Formula & Space group & Case & Functional & Remark & Result & experiment \\
\hline
AlLi$_2$O$_4$V & - & (100) thin film, about 10 Å thick (on the ordered crystal's own axes) & r2SCAN & - & maximum local spin moment 1.452 μ_B & - \\
rhombohedral dibarium nitride (11-20) surface & #166 & 9.8 Å film & PBEsol & - & calculated E$_{gap}$ 0.00 eV & bulk Ba2N (R-3m): band gap 0 eV (metallic, no gap) \\
rhombohedral GST124 & #160 & two-dimensional (2D) nanosheet, 1 layer & MACE-MPA-0 (machine-learned potential) & doubtful: it includes the strain energy of another functional's geometry & formation enthalpy -0.13 eV per atom & - \\
orthorhombic NiPtSi$_2$ (0 1 0) surface & #26 & 17.6 Å film & LDA & - & density of states within about 0.2 eV of the Fermi energy 0.417 states/eV per atom & - \\
hexagonal AsNi$_2$P (11-20) surface & #187 & 7.0 Å film & PBEsol & - & surface formation energy 0.81 J/m^2 & - \\
vacancy-ordered double perovskite rubidium hexabromostannate (1 1 1) surface & - & 6.1 Å film & r2SCAN & - & avg. NN distance r$_{NN}$ 2.834 angstrom; geometric slab thickness excluding atomic radii 3.034 angstrom; shortest interatomic distance 2.628 angstrom & - \\
rhombohedral Al$_3$As$_4$Ga$_2$Sb (11-20) surface & #160 & 6.1 Å film & PBEsol & - & EA 5.02 eV & - \\
orthorhombic HfNScZr$_2$ & #36 & - & PBEsol & - & cell volume per atom 18.4 A^3/atom & - \\
tetragonal cobalt distannide (1 0 1) surface & #140 & 10.4 Å film & PBE & - & density of states within about 0.2 eV of the Fermi energy 0.797 states/eV per atom & - \\
monoclinic AlAs$_3$Ga$_2$In$_3$P$_3$ (0 1 0) surface & #8 & 18.3 Å film & PBEsol+D3 & - & ionization potential (IP) 4.80 eV & - \\
Ge3Si3C2 & R3m & neutral Si-on-Ge antisite (next to 4 Si), 32-atom cell & PBEsol & - & average outward movement of the atoms coordinating the defect site -0.026 angstrom; max. displacement of host atoms 0.028 angstrom & - \\
tetragonal indium & #139 & - & PBE & - & compression modulus 35 GPa & bulk modulus 39.6 GPa (isothermal) \\
monoclinic GeSiW & #12 & - & PBE & - & density of states within about 0.4 eV of the Fermi energy 0.190 states/eV per atom & - \\
orthorhombic CoNi$_2$Si$_6$ (1 0 0) surface & #71 & 3.8 Å film & r2SCAN & - & avg. NN distance r$_{NN}$ 2.279 angstrom; geometric slab thickness excluding atomic radii 2.061 angstrom; shortest interatomic distance 2.271 angstrom & - \\
rhombohedral CoNiSi$_4$ (11-20) surface & #166 & 5.7 Å film & rev-vdW-DF2 & doubtful: it includes the strain energy of another functional's geometry & surface formation energy 1.78 J/m^2 & - \\
trigonal Pt$_2$Se$_6$Sn & #164 & - & PBE & - & density of states within about 0.4 eV of the Fermi energy 0.140 states/eV per atom & - \\